Computed values

compound, symmetry, case, functional, remark, result, experimental value
ordered W1.5Mo0.5Cr(110) surface, P4/mmm, 8.6 Å film, GGA-PBEsol, -, DOS within ~0.2 eV of EF 0.911 states/eV per atom, -
SrBi2TiO6, R3, -, HSE, -, calculated largest gap near EF 3.998 eV; calculated energy gap between occupied and unoccupied states 3.998 eV, -
FeCo2Ga, Fm-3m, "Ta_{Ga}, 1 in 8", GGA-PBEsol, -, DOS within ~0.4 eV of EF 0.613 states/eV per atom; spin polarisation of the electronic states near the Fermi level -30.34 %; net spin magnetisation per cell 41.15 μ_B; maximum spin magnetic moment on a single atom 2.844 μ_B, -
TeSe2, C2, "free-standing 2D crystal, 5 layers", HISS, -, calculated smallest direct gap 2.042 eV, -
CaFe2SiP(100) surface, I4mm, 3.9 Å film, WC, doubtful: it includes the strain energy of another functional's geometry, specific surface energy 2.00 J/m², -
Cs3H2F, P-3m1, "Li_{i}⁰, 24-atom cell", MGGAC, -, net spin magnetisation per cell 1 μ_B; maximum spin magnetic moment on a single atom 0.027 μ_B, -
Ta3W3S6SbTe5, Cm, far pair, HISS, -, DOS within ~0.4 eV of EF 0.352 states/eV per atom, -
Cs2SrMgBi2, P-4m2, "V_{Sr}⁰, 24-atom cell", r²SCAN, -, net spin magnetisation per cell 2 μ_B; maximum spin magnetic moment on a single atom 0.259 μ_B, -
SrZn2P2(100) surface, I4/mmm, 11.7 Å film, TM, -, calculated VBM–CBM gap 0.26 eV, "bulk SrZn2P2 (P-3m1): band gap 1.7 eV (powder, diffuse reflectance)"
CoPt2Al4, R-3m, -, HSE, doubtful: it includes the strain energy of another functional's geometry, E_f -0.96 eV atom⁻¹, -
ordered Sn0.3125Ge0.4375Si0.25, P3m1, "In_{Sn} (next to 4 Ge), 1 in 15", PBEsol+D3, doubtful, net spin magnetisation per cell 0.001 μ_B; maximum spin magnetic moment on a single atom 0.000 μ_B, -
Sn3S4Se2, C2/m, -, SevenNet-l3i5+D3(BJ) (machine-learned potential), -, atomic volume 23.8 A^3/atom, -